Q: What does PET-MAD-S 1.6 (machine-learned potential) give for TaNbP2 in Imm2 (+1.5% uniaxial strain along [010])?
A: The cell volume per atom is 15.9 Å³/atom.

Q: What does vdW-DF-C09 give for CrSSe in P2/m, No. 10 (remark: doubtful)?
A: The cell volume per atom is 17.0 Å³/atom.

Task: estimate the GLLB-SC result for HfSSe in P3m1.
Answer: theoretical energy band gap 1.30 eV

Q: What does PBEsol give for GeSi11 in Cm, No. 8 (-0.8% biaxial strain in the (001) plane)?
A: The strain energy E_s is 1.502 meV per atom and the mean in-plane normal stress in the tension-positive convention is -1.488 GPa.

Q: What does PBE give for ordered PbSi0.5Ge1.5 in P3m1, No. 156 (on the lattice of Sn2SiGe3)?
A: The mean nearest-neighbour (NN) spacing is 2.565 Å and the ⟨d⟩ from the Pb site to its 4 NNs is 2.656 Å.

Task: estimate the EAM (force field) result for Ag3Al5 in Amm2, No. 38 (+1.5% uniaxial strain along [001]).
Answer: cell volume per atom 16.7 Å³/atom

In the lab, RbBr (Fm-3m) shows a band gap of 7.7 eV (single crystal).
Task: estimate the GW (G0W0@PBE) result for rocksalt RbBr.
Answer: theoretical energy band gap 6.74 eV

Task: estimate the PBE result for TiSiO4 in Cmmm.
Answer: cell volume per atom 9.4 Å³/atom

Task: estimate the PBEsol result for Au3Ag2Cu2Al2 in P3m1 (at 6 GPa).
Answer: volumetric change -3.735 %

Task: estimate the PBE result for TaCoB2 in Pnma, No. 62.
Answer: net magnetic moment μ 0.00 μB per atom

Q: What does PET-OMat-S (machine-learned potential) give for RuPtPdNi in Pmmm, No. 47?
A: The cell volume per atom is 13.9 Å³/atom.

Q: What does LDA (VWN) give for IrOTe in P3m1, No. 156?
A: The DOS near E_F (about ±0.2 eV) is 1.077 states/eV per atom and the average Fermi velocity is 2.274 10⁵ m/s.

Q: What does PBEsol give for Pb5SnSe6 in P2/m?
A: The theoretical energy band gap is 0.00 eV.

Q: What does PBE give for CoRu in P4/mmm?
A: The cell volume per atom is 12.2 Å³/atom.

Q: What does mBJ give for Li3NO4 in Pnma, No. 62?
A: The electron band mass is 1.80 m_0.

Q: What does PBE give for Co4Ag5Sn3 in P3m1?
A: The net magnetic moment μ is 0.39 μB per atom.

When unstrained BaTiO3 (R3m) is measured, the volume is 12.84 Å³/atom (diffraction).
Q: What does rigid-ion Morse (force field) give for rhombohedral BaTiO3 (-2.4% biaxial strain in the (0001) plane) (remark: doubtful)?
A: The cell volume per atom is 12.4 Å³/atom.

As measured, unstrained MnGa2O4 (cubic, Fd-3m) has an ordered moment of 3.6 μB (for Mn, 4.2 K).
Task: estimate the PBEsol result for normal spinel MnGa2O4 (+3% uniaxial strain along [110]).
Answer: largest on-site spin moment 4.341 Bohr magnetons, strain energy E_s 4.983 meV per atom and uniaxial stress σ (positive in tension) 5.098 GPa

Q: What does PBE give for BaPbHf2O6 in Pmm2, No. 25 (+2.4% uniaxial strain along [001])?
A: The electron band mass is 0.99 m_0.

Q: What does LDA give for MgSnO2 in Imma, No. 74?
A: The cell volume per atom is 15.8 Å³/atom.

Q: What does PBEsol give for Co6TiSiGe5 in P6mm, No. 183 (at 15 GPa)?
A: The cell volume per atom is 11.6 Å³/atom.

Q: What does GFN1-xTB (tight binding) give for ZrMoS4 in P-6m2 (remark: doubtful: it relaxed to a cell whose proportions differ from the given one's by over 8%)?
A: The elastic modulus C33 is 75.89 GPa, the elastic modulus C44 is 7.26 GPa and the Poisson's ratio (Voigt–Reuss–Hill average) is 0.331.

Q: What does SevenNet-l3i5 (machine-learned potential) give for Mg2Pt in P6222, No. 180?
A: The Hill shear modulus is 20.11 GPa, the E_Hill is 55.52 GPa, the elastic modulus C11 is 111.1 GPa, the elastic modulus C12 is 63.04 GPa, the elastic modulus C13 is 57.12 GPa and the elastic modulus C33 is 118.3 GPa.

Q: What does r2SCAN give for Y2ScGaN4 in R-3m, No. 166?
A: The cell length a is 3.310 Å, the length of lattice vector c is 31.64 Å, the calculated density is 5.783 g/cc, the mean nearest-neighbour (NN) spacing is 2.292 Å, the min. Y–1NN distance is 2.362 Å and the longest Y bond length in the first coordination shell is 2.395 Å.

Q: What does RPBE+D3 give for an isolated sheet of BiSbSeTe2 (+3.2% uniaxial strain in its plane, at right angles to a shortest lattice vector)?
A: The electron band mass is 0.10 m_0.

Task: estimate the PBE result for ordered Hg0.5Zn0.5 in P4/mmm, No. 123.
Answer: frequency of the lowest Γ-point optical mode (negative values denote imaginary frequencies) 45.29 1/cm

Q: What does r2SCAN give for ScTaO4 in Pnc2, No. 30 (remark: doubtful: it includes the strain energy of another functional's geometry)?
A: The heat of formation is -3.47 eV per atom.

Q: What does SCAN give for TaMnAl10 in P312?
A: The DOS near E_F (about ±0.4 eV) is 0.263 states/eV per atom.

Q: What does PBEsol give for GeSi2 in Cm, No. 8 (+2% uniaxial strain along [010])?
A: The cell volume per atom is 21.1 Å³/atom.

In the lab, MnTiO3 (pyrophanite, R-3) shows a formation enthalpy of -1350.7 kJ/mol (298 K).
Q: What does PBEsol give for MnTiO3-II?
A: The heat of formation is -2.46 eV per atom.

Q: What does PBEsol give for FeNiB in Ima2, No. 46 (-2.4% uniaxial strain along [010])?
A: The cell volume per atom is 8.5 Å³/atom.

Q: What does LDA give for YAl5N6 in P-3m1, No. 164?
A: The heat of formation is -1.74 eV per atom.